Computed values

Task: estimate the HSE06 result for Cu1 Eu1 Sc1 Te3 (Cmcm).
Answer: E_form -1.31 eV per atom

Q: What does r2SCAN+D4 give for TaTe2 (P-3m1)?
A: The E_form is -0.40 eV per atom.

Q: What does PBE give for Ir1 Lu1 Mg1 Pd1 (F-43m)?
A: The E_form is -0.74 eV per atom.

Q: What does r2SCAN+rVV10 give for Br1 Hg1 I1 (Cmc21)?
A: The E_form is -0.43 eV per atom.

Q: What does r2SCAN+D4 give for F7 Si2 (C2/m)?
A: The E_form is -3.27 eV per atom.

Measurements on YCu (Pm-3m) find a formation enthalpy of -39 kJ/mol, or -0.2 eV/atom.
Q: What does r2SCAN give for YCu (Pm-3m)?
A: The E_form is -0.22 eV per atom.

Experiment gives Mg3Sb2 (P-3m1) a formation enthalpy of -300.1 kJ/mol.
Q: What does r2SCAN give for trigonal Mg3Sb2?
A: The E_form is -0.49 eV per atom.

Q: What does r2SCAN+rVV10 give for Bi1 La1 O1 Te2 (R-3m)?
A: The E_form is -1.72 eV per atom.

Q: What does r2SCAN+D4 give for Br3 O10 P5 (Cm)?
A: The E_form is -1.69 eV per atom.

Q: What does r2SCAN give for Bi1 La3 O6 (P3m1)?
A: The E_form is -3.07 eV per atom.

Task: estimate the r2SCAN result for Li7CuF9 (P1).
Answer: E_form -2.90 eV per atom

Task: estimate the r2SCAN+rVV10 result for TlBiTe2 (R-3m).
Answer: E_form -0.35 eV per atom

Task: estimate the r2SCAN+U result for Cs3Co2Fe3O10 (C2).
Answer: E_form -1.49 eV per atom

Task: estimate the r2SCAN+rVV10 result for Au3 Cl6 Sc1 (C2/m).
Answer: E_form -1.14 eV per atom

Q: What does r2SCAN give for Ac1 C1 Mn1 (P4/nmm)?
A: The E_form is -0.04 eV per atom.

Q: What does r2SCAN give for RbCu3PdO6 (P-3m1)?
A: The E_form is -0.80 eV per atom.

Task: estimate the r2SCAN result for Al2 Cr1 Se4 (I-4).
Answer: E_form -0.86 eV per atom

Q: What does r2SCAN give for Br9 Cl3 Li4 Zr2 (P1)?
A: The E_form is -1.79 eV per atom.

Task: estimate the HSE06 result for As1 F6 K1 (P-31c).
Answer: E_form -2.55 eV per atom

Q: What does PBE give for CaPd2Tl (P63/mmc)?
A: The E_form is -0.47 eV per atom.

Q: What does r2SCAN+D4 give for C3 F1 Sc1 Ta4 (P-3m1)?
A: The E_form is -1.30 eV per atom.

Task: estimate the r2SCAN+rVV10 result for K2IF2 (I4/mmm).
Answer: E_form -2.32 eV per atom

Q: What does r2SCAN give for Co2 Ni3 P3 Y1 (Cmcm)?
A: The E_form is -0.79 eV per atom.

Q: What does PBE give for Ba1 N3 Re1 (Pbcm)?
A: The E_form is -0.52 eV per atom.